First-principles data

According to LAK, an atomically thin sheet of BiSeI [P21/m] (3 monolayers) has an electron affinity χ of 4.35 eV. As measured, BiSeI (Pnma) has an electron affinity of 4.1 eV (film, UPS ionisation energy minus the measured optical gap). At the HSE06+D3 level, an atomically thin sheet of InGa3Se3S [Pm] (2 monolayers) (remark: doubtful) shows an electron affinity χ of 3.60 eV. At the HSE12 level, the (11-20) facet of Al5PAsSb3 [R3m] (8.4 Å thick) shows an electron affinity χ of 3.95 eV. At the r²SCAN+SOC level, the (0001) facet of hexagonal K3Bi [P63/mmc] (21.7 Å thick) shows an electron affinity χ of 2.00 eV. According to HSE06+D3, an atomically thin sheet of In2TeSe [Cm] (4 monolayers) (remark: doubtful) has an electron affinity χ of 4.05 eV. At the DFT-PBEsol level, the (010) facet of CsBr3 [Pnma] (6.5 Å thick) shows an electron affinity χ of 3.80 eV. According to SCAN, the (001) facet of scheelite-type RbO4I (9.7 Å thick) has an electron affinity χ of 4.68 eV. At the AM05 level, the (11-20) facet of HgZn4Se2Te3 [R3m] (6.3 Å thick) shows an electron affinity χ of 3.41 eV. At the DFT-PBEsol level, the (001) facet of BaSnF6 [Fm-3m] (9.1 Å thick) shows an electron affinity χ of 3.54 eV. At the DFT-PBEsol level, the (110) surface of CdCN2 [I-42d] (3.4 Å film) shows an electron affinity χ of 2.94 eV. According to DFT-r2SCAN, the (11-20) facet of LaSeF [P63/mmc] (6.3 Å thick) has an electron affinity χ of 2.55 eV. At the DFT-HSE06 level, the (110) surface of ZrSnO4 [C2/c] (9.2 Å film) shows an electron affinity χ of 2.65 eV.